[PBEsol+SOC] CaTiIr2 (P4/mmm): calculated bandgap energy = 0.00 eV
[r2SCANh] ordered Sn0.4Si0.6 (C2/m): calculated bandgap energy = 0.81 eV
[r2SCAN+SOC] double perovskite Ca3WO6: calculated bandgap energy = 3.56 eV; vs measured: band gap = 3.6 eV (powder, diffuse reflectance)
[HSE06] AlB3N4 (P-43m), at 4 GPa: calculated bandgap energy = 5.05 eV
[AM05] YCd2SbO6 (R3): calculated bandgap energy = 1.89 eV
[HSE06] TiNbGe (I4/mmm): calculated bandgap energy = 0.00 eV
[TASK] Li2GaScO4 (I-4), fixed Li2GaAlO4 cell: calculated bandgap energy = 6.60 eV
[HSE06] LaCuOTe (P4/nmm), on the lattice of AcCuOTe: calculated bandgap energy = 2.32 eV; vs measured: unstrained LaCuOTe (P4/nmm): band gap = 2.31 eV (293 K, optical absorption edge)
[r2SCAN+D3(BJ)-ATM] La2SeO5 (Aem2): calculated bandgap energy = 3.95 eV
[HISS] Nb3B4 (Immm), under +3% shear between [010] and [001]: calculated bandgap energy = 0.00 eV; vs measured: unstrained Nb3B4 (Immm): band gap = 0 eV (metallic, no gap)
[r2SCAN+D3(BJ)] Te (Cmmm) (remark: doubtful: the cell's symmetry or starting geometry may have kept it from a lower structure): calculated bandgap energy = 0.00 eV; vs measured: Te (hexagonal, P3121): band gap = 0.34 eV
[HSE06] Mg2Zn2SSe3 (P3m1), under uniaxial strain of +1% in the [11-20] direction: calculated bandgap energy = 2.65 eV
[HSE06] ordered GaP0.8Sb0.2 (I-4m2): calculated bandgap energy = 1.47 eV
[HISS] Zr2ZnIn (P4/mmm): calculated bandgap energy = 0.00 eV
[HSE06] tetragonal BaO2 (I4/mmm), under +1.5% shear between [001] and [110]: calculated bandgap energy = 3.80 eV
[PBEsol] YInSe3 (P2_1/m): calculated bandgap energy = 1.26 eV
[DD-r2SCANH] RbRhSe2 (R-3m): calculated bandgap energy = 1.56 eV
[HSE06+D3(BJ)] Cu2MoBr6 (R-3), +1.2% biaxial strain in the (0001) plane (remark: doubtful): calculated bandgap energy = 0.41 eV
[SCAN+rVV10] MoNi3 (I4/mmm), fixed MoPt3 cell: calculated bandgap energy = 0.00 eV
[r2SCAN-L] Mg4RhNi (P4/mmm): calculated bandgap energy = 0.00 eV
[LAK] delafossite LaCuO2 (R-3m): calculated bandgap energy = 2.87 eV
[TM] LiInSe2 (R-3m): calculated bandgap energy = 1.06 eV; vs measured: LiInSe2 (orthorhombic, Pna21): band gap = 2.86 eV (direct)
[LDA] CaNiAlSi2 (I-4m2): calculated bandgap energy = 0.00 eV
[LDA] NiAs-type MgS: calculated bandgap energy = 3.22 eV
[HISS] CeSnO4 (P4/mmm), -3% (001) biaxial strain: calculated bandgap energy = 3.11 eV
[HSE12s] TaNi (P4/nmm), fixed TaPd cell: calculated bandgap energy = 0.00 eV
[AM05] MgSc2ZrO (P4/mmm): calculated bandgap energy = 0.00 eV
[PBEsol] BaRh2GaAs (I4mm), -0.5% (100) biaxial strain: calculated bandgap energy = 0.00 eV
[r2SCAN] Mg4IrCuIn2 (P-6m2): calculated bandgap energy = 0.00 eV
[HISS] Ga4C3 (R-3m): calculated bandgap energy = 1.53 eV
[PBEsol] Zr4Mo4Al3Ga (Amm2), +1.2% (001) biaxial strain: calculated bandgap energy = 0.00 eV
[r2SCAN] Cs2Hg3Hf2S8 (P-1): calculated bandgap energy = 2.44 eV